- cubic Pb<sub>3</sub>Bi<sub>4</sub> (P-43m), pressure: 2 GPa: SCAN volume per atom 37 Å³ per atom
- rhombohedral ordered Cd<sub>0.2</sub>Hg<sub>0.6</sub>Mg<sub>0.2</sub>Te (R3m): DFT-r2SCAN volume per atom 35 Å³ per atom
- tetragonal Na<sub>2</sub>AlH<sub>5</sub> (P4/mmm): DFT-PBEsol volume per atom 12 Å³ per atom
- orthorhombic MnPd<sub>5</sub> (Amm2), +1.5% uniaxial strain parallel to [100]: MACE-MPA-0 (machine-learned potential) volume per atom 16 Å³ per atom
- rhombohedral ordered Mg<sub>0.5</sub>Cd<sub>0.5</sub> (R-3m): DFT-PBEsol volume per atom 21 Å³ per atom [measured: Mg0.5Cd0.5 (Pmma): volume 21.31 Å³/atom (diffraction)]
- KGdTe2 (R-3m), +1% uniaxial strain along [1-100]: SevenNet-0 (machine-learned potential) volume per atom 37 Å³ per atom [measured: unstrained KGdTe2 (R-3m): volume 35.66 Å³/atom (diffraction)]
- tetragonal Ta<sub>2</sub>Co (I4/mcm), under biaxial strain of -1% in the (110) plane: DFT-PBEsol volume per atom 15 Å³ per atom [measured: unstrained Ta2Co (I4/mcm): volume 15.49 Å³/atom (diffraction)]
- Cd7Se5Te2 (R3m): PET-OMAD-S (machine-learned potential) volume per atom 30 Å³ per atom
- monoclinic Ag<sub>4</sub>PtCu<sub>3</sub> (C2/m): SevenNet-0 (machine-learned potential) volume per atom 16 Å³ per atom
- monoclinic Ca<sub>2</sub>RhZnO<sub>6</sub> (C2/m): DFT-PBEsol volume per atom 11 Å³ per atom
- rhombohedral Ti<sub>2</sub>Si<sub>5</sub>C<sub>7</sub> (R3m), under biaxial strain of -0.75% in the (0001) plane: MACE-MPA-0 (machine-learned potential) volume per atom 11 Å³ per atom
- Ruddlesden-Popper Sr<sub>2</sub>TiO<sub>4</sub> (I4/mmm), +3% uniaxial strain parallel to [110]: rigid-ion Morse (force field) volume per atom 14 Å³ per atom [measured: unstrained Sr2TiO4 (I4/mmm): volume 13.58 Å³/atom (diffraction)]
- orthorhombic Mn<sub>5</sub>Os (Amm2): DFT-PBEsol volume per atom 11 Å³ per atom
- Pt2AgAuGa4 (Pm), +1% biaxial strain in the (010) plane: DFT-r2SCAN volume per atom 17 Å³ per atom
- Sr3In2O6 (I4/mmm): SevenNet-0 (machine-learned potential) volume per atom 16 Å³ per atom
- monoclinic RbRuS<sub>2</sub> (C2/c), pressure: 6 GPa: DFT-PBEsol volume per atom 21 Å³ per atom